DFT results

Calculations on Ni6CuIn5 intermetallic in Pmm2 with MACE-MPA-0 (machine-learned potential) yield a Hill-averaged shear modulus GH of 44.13 GPa, a VRH-averaged elastic modulus E of 114.4 GPa and a ν_VRH of 0.296.
With HSE06@PBE, we obtain for the (100) surface of Ga2AlP3 in I-4m2 (7.7 Å film) a calculated Eg (direct) of 2.577 eV.
Calculations on alpha-cristobalite silicon(IV) oxide in P43212 with r2SCAN yield a mean atomic volume of 14.3 A^3/atom. When SiO2 (P43212) is measured, the volume is 14.36 Å³/atom (301 K, diffraction).
With PBE, we obtain for V(Ta)⁰ in ZrTaC2 (zirconium tantalum carbide) in P4/mmm (32-atom simulation cell, with respect to the elemental phases) a formation energy of 5.67 eV.
With WC, we obtain for V(O)⁰ (next to 1 Hf and 1 Zr) in ordered Hf0.25Zr0.75O2 in I-42m (supercell size: 24 atoms) a calculated width of the largest electronic gap close to EF of 2.456 eV and a calculated ε(lowest unoccupied) − ε(highest occupied) of 0.882 eV.
With PBE, we obtain for H(i)⁰ in ordered LiCl0.5Br0.5 in P4/mmm (32-atom simulation cell, with respect to the elemental phases) a formation energy of 2.58 eV.
Calculations on ordered Si0.375Ge0.625 in P-43m with PBEsol yield an elastic-constant Debye temperature TD of 420.6 K.
With MACE-MPA-0 (machine-learned potential), we obtain for Na substituting for Hf in HfMoC2 in P-3m1 (1 in 9) a ΔE_sub of 3.62 eV.
Calculations on TiZrSeTe3 in Pm with PBE+D3(BJ) yield a DOS within ~0.4 eV of EF of 0.386 states/eV per atom.
With PBE+U, we obtain for the (001) surface of VF2 in P42/mnm (8.2 Å film) (remark: doubtful: it includes the strain energy of another functional's geometry) a specific surface energy of 1.06 J/m².
Calculations on Bi(Te) (next to 2 Ga) in GaAlS2Te in Imm2 (on 1 of 6 sublattice sites) with HSE06@PBE yield a calculated width of the largest electronic gap close to EF of 1.268 eV, a calculated ε(lowest unoccupied) − ε(highest occupied) of 1.268 eV, a total spin moment per cell of 1 μ_B and a max. atomic spin moment ms of 0.281 μ_B.
Calculations on the (110) surface of W6C5 in C2/m (8.7 Å film) with r²SCAN+rVV10 yield a calculated VBM–CBM gap of 0.00 eV.
Calculations on Zn(Pd)⁰ (site 2 of 2) in Pd6ZnPb intermetallic in P4/mmm (supercell size: 32 atoms) with r2SCAN yield an average nearest-neighbor outward relaxation at the defect site of -0.023 Å and a maximum host-atom displacement Δr_max of 0.093 Å.
With PBE+D3, we obtain for covellite copper(II) sulphide a DOS within ~0.4 eV of EF of 0.319 states/eV per atom.
With PBEsol+D3(BJ), we obtain for a two-dimensional (2D) nanosheet of ordered GaTe0.5Se0.5 in P3m1 (1 monolayer) a ΔEf of -0.27 eV per atom.
Calculations on the (110) surface of La2Co3 intermetallic in Cmce (8.5 Å thick layer) with PET-OMat-S (machine-learned potential) yield a specific surface energy of 0.93 J/m².
Calculations on the (010) surface of SrSnS2 (strontium tin sulfide) in P21/c (5.8 Å thick layer) with r2SCAN yield a conduction band minimum below the vacuum level of 1.90 eV.
With PBEsol, we obtain for vacancy-ordered double perovskite cesium hexabromotellurate(IV) a me* of 0.39 m₀.
With PW91, we obtain for the (110) surface of B2 RhMn (12.7 Å thick layer) a work function φ of 4.21 eV.
With revTPSS, we obtain for GaIn2AsSb2 in Imm2 (remark: doubtful: it includes the strain energy of another functional's geometry) a ΔEf of -0.07 eV per atom.
With PBEsol, we obtain for Be (beryllium) in P63/mmc a cell length a of 2.258 Å, a lattice constant c of 3.558 Å, a ρ_calc of 1.905 g/cc, a mean NN distance of 2.206 Å and a mean bond length at the Be site for 12-fold coordination of 2.232 Å. When Be (P63/mmc) is measured, a = 2.287, c = 3.583 Å (α) and the density is 1.8 g/cm³ (fibre).
With HSE06@PBE, we obtain for the (110) surface of zinc-blende Si0.5Ge0.5 in F-43m (3.9 Å layer with hydrogen surface passivation) a calculated Eg (direct) of 2.926 eV.
Calculations on MgZn5O6 in P-3m1 with r2SCAN yield a calculated width of the largest electronic gap close to EF of 1.766 eV and a calculated ε(lowest unoccupied) − ε(highest occupied) of 1.766 eV.
With PBEsol, we obtain for O(P) in rock-salt indium monophosphide (on 1 of 16 sublattice sites) a cell length a of 5.439 Å, a ⟨dNN⟩ (dopant site, 6-fold coordination) of 2.715 Å and a volumetric strain based on volume per atom of -0.931 %.
Calculations on Cu(i)⁰ in Sb4SSeTe4 in P1 (30-atom simulation cell, with respect to the elemental phases) with PBE+D3(BJ) yield a formation energy of 0.89 eV.
Calculations on Al2Ga2InSb4As in Cm with PBE yield a mean bond length at the Sb site for 4-fold coordination of 2.714 Å and a mean bond length at the As site for 4-fold coordination of 2.585 Å.
Calculations on the (11-20) surface of GaAlN2 in P3m1 (4.7 Å film) with LDA yield a conduction band minimum below the vacuum level of 4.15 eV.
Calculations on Al(Ga)⁰ in ordered Ga0.5Al0.5As in Pmc21 (32-atom simulation cell, with respect to the elemental phases) with r2SCAN (remark: doubtful: it includes the strain energy of another functional's geometry) yield a formation energy of -0.37 eV.
With PET-OMat-S (machine-learned potential), we obtain for the (100) surface of Ni5Ag2 intermetallic in C2/m (5.1 Å thick layer) a specific surface energy of 1.51 J/m².
Calculations on the (001) surface of Ir2Pd3 intermetallic in Immm (13.6 Å thick layer) with vdW-DF-cx yield a work function φ of 4.94 eV.
With PET-MAD-S 1.6+D3(BJ) (machine-learned potential), we obtain for the (010) surface of CoP2 (cobalt diphosphide) in P21/c (5.5 Å thick layer) a specific surface energy of 1.98 J/m².
Calculations on the (110) surface of NbCo2Al intermetallic in P4/mmm (4.0 Å thick layer) with r2SCAN yield a work function φ of 4.22 eV.